Task: estimate the PBE result for rhombohedral ordered Na0.5Li0.5BiO3 in R3.
Answer: V/N 14.5 Å^3/atom

Task: estimate the PBE result for tetragonal BiCuSeO in P4/nmm.
Answer: V/N 17.8 Å^3/atom

Task: estimate the AM05 result for orthorhombic NbCoNi2Al2 in Amm2.
Answer: V/N 12.5 Å^3/atom

Q: What does Buckingham (force field) give for anatase titanium(IV) oxide in I41/amd (-1.2% axial strain in the [001] direction)?
A: The V/N is 11.3 Å^3/atom.
In the lab, unstrained TiO2 (I41/amd) shows a volume of 11.36 Å³/atom (diffraction).